Calculated properties

1. VWC [No. 119]: PET-MAD-S 1.6 (machine-learned potential) lowest optical-branch frequency at the BZ center (negative for an imaginary mode) 122.7 1/cm
2. Ru₂PtNi [No. 187]: SCAN mean Fermi velocity ⟨vF⟩ 3.388 10⁵ m/s
3. LaRu₂Si₂ [No. 139]: DFT-PBE (remark: doubtful: it includes the strain energy of another functional's geometry) formation energy per atom -0.85 eV/atom
4. wurtzite ZnO [No. 186], ε_biax = +2% in the (0001) plane, all other strains zero: MACE-MPA-0 (machine-learned potential) energy difference ΔE with respect to the unstrained lattice 8.773 meV per atom, mean in-plane stress σ∥ (positive = tensile) 5.381 GPa
5. AlN [No. 225]: DFT-PBEsol shear modulus (VRH average) 227.0 GPa, VRH Young's modulus 528.5 GPa, elastic stiffness coefficient c11 452.6 GPa, elastic stiffness coefficient c12 167.2 GPa, elastic stiffness coefficient c44 309.8 GPa, Γ-point frequency of the computational cell's topmost phonon branch 710.2 1/cm; vs observed: AlN (P63mc): shear modulus = 137 GPa (ceramic, 298 K), Young's modulus = 340 GPa (98% AlN ceramic)
6. Si₂As₂O [No. 36]: revTPSS conduction-band effective mass 0.37 m₀
7. Y₄BiAs₃ [No. 221]: PET-OMAD-S (machine-learned potential) shear modulus (VRH average) 42.86 GPa, VRH Young's modulus 107.8 GPa, Γ-point frequency of the computational cell's topmost phonon branch 209.5 1/cm, mixing energy relative to YAs and YBi in the Fm3̄m structure 72.06 meV per atom, Poisson's ratio (Hill) 0.258, polycrystalline longitudinal sound velocity 4.524 km s⁻¹
8. alpha-Pt₂Si: DFT-r2SCAN resistivity ρ at 300 K 4.2 μΩ·cm; vs observed: Pt2Si (I4/mmm): resistivity = 35.2 μΩ cm (film, 295 K, four-point probe)
9. zinc-blende SiGe [F-43m], -0.8% biaxial strain in the (001) plane: Tersoff (force field) (remark: without LO-TO splitting) highest optical phonon frequency at Γ 454 1/cm; vs observed: Si0.5Ge0.5 (diamond-type random alloy, Fd-3m): highest zone-centre phonon = 490 cm⁻¹ (film, 300 K, Raman scattering)
10. LiAsH₆ [No. 148]: DFT-r2SCAN cell volume per atom 8.6 Å3/atom
11. TiWN [I41md]: PET-OMat-S (machine-learned potential) shear modulus (VRH average) 81.23 GPa, VRH Young's modulus 218.0 GPa, elastic stiffness coefficient c11 417.2 GPa, elastic stiffness coefficient c12 183.1 GPa, elastic stiffness coefficient c13 157.7 GPa, elastic stiffness coefficient c33 284.9 GPa
12. Cs₂AgYBr₆ [No. 225]: HSE06@PBE calculated bandgap 4.55 eV
13. B₃N₂P [No. 119]: GFN1-xTB (tight binding) ΘD (elastic) 1395 K
14. half-Heusler TiNiSn: DFT-PBEsol conduction-band effective mass 0.75 m₀; vs observed: electron mass = 1.9 m_e (half-Heusler, polycrystal, 1.3e+19 carriers per cm³, 298 K, density-of-states, derived from Seebeck coefficient and carrier density, minor Ti6Sn5 and Sn phases, Seebeck and Hall)
15. NaMgAs [No. 129], biaxial ε∥ = -2%, (001) plane: DFT-PBEsol (remark: without LO-TO splitting) highest optical phonon frequency at Γ 321 1/cm
16. Cs₂GeCl₆ [No. 225]: DFT-PBEsol (remark: without LO-TO splitting) highest optical phonon frequency at Γ 295 1/cm
17. Hg₄Te₃Se [No. 215]: revTPSS (remark: doubtful: it includes the strain energy of another functional's geometry) mixing energy relative to HgTe and HgSe in the F4̄3m structure 7.142 meV per atom
18. GaIn2P3 [P3m1]: DFT-PBEsol cell volume per atom 23.6 Å3/atom
19. galena (PbS) [No. 225]: DFT-PBE (remark: without LO-TO splitting) highest optical phonon frequency at Γ 36 1/cm; vs observed: highest zone-centre phonon = 65 cm⁻¹ (at 300 K)
20. Ga₄PN₃ [No. 215]: DFT-PBEsol incompressibility 147 GPa
21. zinc-blende GaP, biaxial ε∥ = -0.75%, (001) plane: rSCAN calculated lowest direct bandgap 2.299 eV; vs observed: unstrained GaP (F-43m): smallest direct gap = 2.9 eV (0 K)
22. Al₂AsP [No. 115]: DFT-PBE cell volume per atom 22.2 Å3/atom
23. MgPbS₂ [No. 123]: LAK mixing energy relative to PbS and MgS in the Fm3̄m structure 243.0 meV per atom
24. purple plague (AuAl2) [Fm-3m], +2% biaxial strain in the (001) plane: DFT-PBEsol phonon-limited basal-plane resistivity at 300 K 6.057 μΩ·cm, c-axis resistivity due to electron-phonon scattering at 300 K 6.433 μΩ·cm, λ 0.342, electron MFP at 300 K 17.98 nm; vs observed: unstrained AuAl2 (face-centred cubic, Fm-3m): resistivity = 7.9 μΩ cm